PBEsol predicts that orthorhombic SnSi5Ge6 in Pmm2, no. 25 ([010] axis strained by +1.5%, remaining dimensions unchanged) (remark: doubtful: the gap is so narrow that the bands may be crossed or inverted) has a calculated direct band gap of 0.115 eV.
optB88-vdW predicts that CaB2SnO6 in R-3 (at 3 GPa) has a calculated direct band gap of 4.130 eV.
GW (G0W0 from PBE) predicts that KCl has a calculated direct band gap of 8.118 eV. As measured, it has a band gap of 8.7 eV (single crystal, direct).
r2SCAN gives tetragonal WO3 in P-42_1m, no. 113 a calculated direct band gap of 1.646 eV. In experiments on WO3 (P21/c), the smallest direct gap is 3.5 eV (direct optical gap, photoelectrochemical).
HSE06 gives Al4Sb3As in Amm2 (-0.8% biaxial strain in the (001) plane) a calculated direct band gap of 1.025 eV.
PBE0 gives tetragonal BaSrTi2O6 in P4mm, no. 99 (uniaxially strained by +2.4% along [100]) a calculated direct band gap of 4.411 eV. Experimentally, BaSrTi2O6 (alloy, Pm-3m) has a smallest direct gap of 3.96 eV (film, optical transmittance).
HSE06 gives cubic CsPbF3 (uniaxially strained by -0.75% along [001]) a calculated direct band gap of 3.664 eV.
PBE+D3 predicts that ZnSiO3 in Cm (+1% uniaxial strain along [001]) has a calculated direct band gap of 1.153 eV.